* hexagonal WSi2 (P6222), +1% uniaxial strain along [1-100], other dimensions held: MACE-MPA-0 (machine-learned potential) strain energy per atom 2.314 meV per atom, σ (uniaxial, tension positive) 5.469 GPa
* Na2LiTaO4 (#8): SevenNet-l3i5 (machine-learned potential) (remark: doubtful: the cell and its end members may not have kept one structure) energy relative to the composition-weighted average of Li3TaO4 and Na3TaO4 in their C2/m forms 21.62 meV per atom
* Ac4AsPH4Br2 (#12): r2SCAN meta-GGA E_form -1.48 eV atom⁻¹
* TiSiTaC3 (#44): mBEEF (remark: doubtful: it includes the strain energy of another functional's geometry) E_form -0.18 eV atom⁻¹
* TiAlO3 (#148): PET-OMat-S (machine-learned potential) atomic volume 9.8 Å^3/atom
* Sr4ZnIn (#123), +2.4% uniaxial strain along [001]: HSE06 hybrid DFT DOS within ~0.2 eV of E_F 0.728 states/eV per atom, strain energy per atom 1.489 meV per atom, σ (uniaxial, tension positive) 0.552 GPa
* chalcopyrite-type ZnSiP2, +1.5% biaxial strain in the (001) plane, other dimensions held: SOGGA11 strain energy per atom 4.695 meV per atom, average in-plane stress (σ_xx + σ_yy)/2 (tensile > 0) 2.759 GPa
* NbAs (#109): r2SCAN meta-GGA elastic tensor component C44 92.80 GPa, Voigt-Reuss-Hill Poisson ratio ν_VRH 0.263, polycrystalline longitudinal elastic wave velocity v_l 6.162 km/s, aggregate shear-wave velocity V_S 3.494 km/s, θ_D from elastic constants 444.9 K [lab value: Debye temperature 450 K (Weyl semimetal phase, single crystal, calorimetric, thermal relaxation calorimetry)]
* Nb4W (#87), -0.75% biaxial strain in the (001) plane: MACE-MPA-0 (machine-learned potential) lowest zone-centre optic mode frequency (negative when imaginary) 131.9 1/cm
* Na3TeO3F3 (#146): r2SCAN meta-GGA (remark: doubtful) harmonic average of the effective mass of holes over crystal directions 5.673 mₑ
* La7In (#225): AM05 lowest zone-centre optic mode frequency (negative when imaginary) 24.74 1/cm
* Hf3ZrO2S2 (#156): DFT (PBEsol) elastic tensor component C33 281.2 GPa, elastic tensor component C44 123.6 GPa, Voigt-Reuss-Hill Poisson ratio ν_VRH 0.289, polycrystalline longitudinal elastic wave velocity v_l 5.372 km/s, aggregate shear-wave velocity V_S 2.927 km/s, θ_D from elastic constants 403.7 K
* KNa2LaI6 (#146), +1% biaxial strain in the (0001) plane: r2SCAN meta-GGA strain energy per atom 0.494 meV per atom, average in-plane stress (σ_xx + σ_yy)/2 (tensile > 0) 0.181 GPa
* AlBN2 (#31): HSE06+BSE ground-state direct-exciton binding energy 0.352 eV, BSE refractive index at 589 nm 2.197
* Zr6ZnSn (#200): DFT (PBEsol) (remark: without LO-TO splitting) highest phonon wavenumber at q = 0 (without LO–TO splitting) 245 1/cm
* Ca3BN3 (P4/mmm): r2SCAN meta-GGA atomic volume 14.6 Å^3/atom [lab value: volume 14.78 Å³/atom (diffraction)]
* PbGe2Si5 (R3m): DFT-LDA calculated band gap 0.00 eV
* Sc2In2AlN5 (#160), at 2 GPa: DFT (PBEsol) static ε_r 36.5
* PbS2 (P63mc): rev-vdW-DF2 DOS within ~0.4 eV of E_F 0.426 states/eV per atom
* LaCO3F (#189), +1.2% shear strain between [0001] and [11-20]: DFT (PBEsol) static ε_r 14.1
* CoPtAl2 (#26): optPBE-vdW E_form -0.62 eV atom⁻¹
* anti-ThCr2Si2-type Gd2BiO2, -2% biaxial strain in the (001) plane: HSE06 hybrid DFT atomic volume 20.3 Å^3/atom
* NbTiZnIn (#99): HSE06 hybrid DFT DOS within ~0.2 eV of E_F 0.394 states/eV per atom, average electron speed at the Fermi level 4.914 10⁵ m/s, Hill-averaged shear modulus G_H 66.24 GPa, Hill Young's modulus E_H 169.6 GPa, elastic tensor component C11 237.6 GPa, elastic tensor component C12 77.64 GPa
* MgCuZn2 (P63/mmc): PET-MAD-S 1.6 (machine-learned potential) (remark: without LO-TO splitting) highest phonon wavenumber at q = 0 (without LO–TO splitting) 289 1/cm
* TiNiGe (#129): PBEsol+DMFT maximum dynamically screened moment of a d shell in the paramagnetic state 0.100 μB, largest equal-time local magnetic moment of any d shell 1.618 μB, quasiparticle mass renormalization 1.311
* Sr2SiF8 (#12): TM atomic volume 14.0 Å^3/atom
* InSiTe3 (P-31m): HISS+SOC calculated minimum direct band gap 1.321 eV
* Zr2NbIr2 (Immm): vdW-DF2 atomic volume 20.6 Å^3/atom
* Ta10ZrV (C2/m): r2SCAN meta-GGA atomic volume 18.0 Å^3/atom
* La2ZnSi (#225): optB88-vdW lowest zone-centre optic mode frequency (negative when imaginary) 107.8 1/cm
* AgCu2Sn (#40): HSE06 hybrid DFT calculated band gap 0.00 eV
* TiFe (Cmmm): MACE-MPA-0 (machine-learned potential) (remark: without LO-TO splitting) highest phonon wavenumber at q = 0 (without LO–TO splitting) 279 1/cm